Calculated properties

Q: What does PBEsol give for ordered LaAl<sub>0.75</sub>In<sub>0.25</sub> [#12] (remark: without LO-TO splitting)?
A: The highest zone-center phonon frequency is 294 cm⁻¹.

Task: estimate the SevenNet-0 (machine-learned potential) result for K3Na6SbAs2O12 [I222] (remark: without LO-TO splitting).
Answer: highest zone-center phonon frequency 775 cm⁻¹

Q: What does HSE06 give for SiGe [P-6m2] (+1.5% biaxial strain in the (10-10) plane) (remark: without LO-TO splitting)?
A: The highest zone-center phonon frequency is 459 cm⁻¹.
As measured, Si0.5Ge0.5 (diamond-type random alloy, Fd-3m) has a highest zone-centre phonon of 490 cm⁻¹ (film, 300 K, Raman scattering).

Task: estimate the PET-OMat-S (machine-learned potential) result for Ni<sub>2</sub>Cu<sub>4</sub>Al [#160] (remark: without LO-TO splitting).
Answer: highest zone-center phonon frequency 346 cm⁻¹